First-principles data

* RbBa$_2$Ta$_3$O$_{10}$ (rubidium barium tantalum oxide) (P4/mmm): r2SCAN+rVV10 mean atomic volume 15.2 Å³/atom
* Heusler Ru2TaGa (Fm-3m): r2SCAN+rVV10 mean atomic volume 14.4 Å³/atom
* BaGdO$_3$ (barium gadolinium oxide) (R$\bar{3}$c): HSE06 hybrid DFT mean atomic volume 16.8 Å³/atom
* CaAlB3O7 (Cmme): r2SCANh mean atomic volume 8.4 Å³/atom; vs measured: volume = 8.51 Å³/atom (diffraction)
* In$_2$Te (indium telluride) (P$\bar{3}$m1): r2SCAN+rVV10 mean atomic volume 34.5 Å³/atom
* CeMo$_2$Si$_2$C (P4/mmm): DFT (PBEsol) mean atomic volume 15.4 Å³/atom
* intermetallic Zr$_2$Nb$_2$Pt (I4/mmm): r2SCAN+rVV10 mean atomic volume 18.8 Å³/atom
* ordered Sr$_{0.25}$Ca$_{0.75}$O (Pm$\bar{3}$m): HSE06 hybrid DFT mean atomic volume 14.7 Å³/atom
* Ti$_{10}$Ge$_3$As$_3$ (P$\bar{6}$2m): r2SCAN+rVV10 mean atomic volume 15.8 Å³/atom
* chalcopyrite MgSnAs2 (I-42d): DFT-LDA mean atomic volume 26.7 Å³/atom
* K$_2$ZnTe$_2$ (potassium zinc telluride) (Ibam): HSE06 hybrid DFT mean atomic volume 36.2 Å³/atom
* Ta$_{12}$V$_{36}$BeC$_{12}$ (tantalum vanadium beryllium carbide) (Pm), no spin: r2SCAN meta-GGA mean atomic volume 12.1 Å³/atom
* defect chalcopyrite zinc aluminum telluride: r2SCAN+rVV10 mean atomic volume 30.5 Å³/atom
* LiHgAsO4 (I-4): r2SCAN meta-GGA mean atomic volume 14.7 Å³/atom
* SrSn$_3$Se$_4$ (strontium tin selenide) (Cmmm): r2SCAN+rVV10 mean atomic volume 28.1 Å³/atom
* SrNi7Ge12O32 (Cm): r2SCAN+U mean atomic volume 10.5 Å³/atom
* Ag2HgSnTe2S2 (P1), no spin: r2SCAN+rVV10 mean atomic volume 28.0 Å³/atom
* Ga$_4$SnSb$_2$Te (I$\bar{4}$): r2SCAN+rVV10 mean atomic volume 29.0 Å³/atom
* Mg$_{26}$CdSe$_{27}$ (magnesium cadmium selenide) (Fm$\bar{3}$m): r2SCANh mean atomic volume 20.5 Å³/atom
* intermetallic FeGaSn (I4mm): r2SCAN meta-GGA mean atomic volume 16.5 Å³/atom
* Hg$_3$S$_2$F$_2$ (I2$_1$3): r2SCAN+rVV10 mean atomic volume 18.9 Å³/atom; vs measured: volume = 19.26 Å³/atom (diffraction)
* Tb$_4$ZnSi$_3$ (terbium zinc silicide) (Imm2), no spin: r2SCAN meta-GGA mean atomic volume 22.4 Å³/atom
* NaLi2CrO4 (I-42m): r2SCAN+U mean atomic volume 11.2 Å³/atom
* Mg$_8$FeIr$_7$F$_{48}$ (magnesium iron iridium fluoride) (R$\bar{3}$): r2SCAN meta-GGA mean atomic volume 12.5 Å³/atom